Simulation summary

Zr3TaNi2 (Fmm2) by HSEsol → density of states within about 0.2 eV of the Fermi level 0.579 states/eV per atom
Rb2SeI4 (I4/mmm) by DFT-PBEsol → static permittivity 7.8
Mg3Cd2HgTe6 (P3m1) by DFT (r2SCAN) (remark: without LO-TO splitting) → top optical phonon 273 cm-1
In5Ga2P7 (I-4m2) by PET-OMAD-S (machine-learned potential) → volume 23.8 Å³/atom
Fe4Cu5 (I4/mmm) by DFT-PBEsol → lowest optical phonon at the zone centre (negative if imaginary) 109.9 cm⁻¹
TiAg (Pm-3m) by WC → density of states within about 0.2 eV of the Fermi level 0.939 states/eV per atom, mean Fermi velocity 2.921 10⁵ m/s, spin polarisation near the Fermi level 4.58 %, largest spin moment on one atom 0.693 μB
NTe2O (P-1) by rVV10 → density of states within about 0.4 eV of the Fermi level 0.247 states/eV per atom, shear modulus (Hill average) 14.24 GPa, Young's modulus (Hill average) 37.06 GPa, Poisson's ratio (Hill average) 0.301
Cd2PtAg (P4/mmm), on the lattice of Mg2PtAg by DFT-PBEsol → density of states within about 0.2 eV of the Fermi level 0.304 states/eV per atom, mean Fermi velocity 10.21 10⁵ m/s, Drude plasma energy (mean over directions) 7.561 eV, Drude plasma energy (in the basal plane) 8.106 eV, Drude plasma energy (along c) 6.332 eV, resistivity times mean free path, ρλ (mean over directions) 9.702 10⁻¹⁶ Ω m²
RhPtZnCd (Pmmm), on the lattice of RhPtZnIn by DFT-PBEsol → electron-phonon coupling constant λ 0.219, electrons' mean free path at 300 K 15.45 nm
ordered Cs0.5Rb0.5AuH3 (I-4m2) by DFT-PBEsol → mean electronic relative permittivity 5.400, long-wavelength refractive index (mean over directions) 2.324, birefringence (extraordinary less ordinary index) -0.217
ordered Ag2Si0.5Ge0.5Te3 (Cm) by DFT (LDA) → calculated band gap 0.00 eV
SrNiF6 (R-3m), at 12 GPa by hybrid DFT (HSE06) → lattice constant a 6.813 Å, lattice constant c 6.436 Å, density 5.012 g/cm³, mean distance to the nearest neighbour 1.842 Å, shortest distance from Ni to its first shell of neighbours 1.741 Å, longest distance from Ni to its first shell of neighbours 1.741 Å; vs measured: SrNiF6 (R-3m) at ambient pressure: a = 7.074, c = 6.656 Å (diffraction)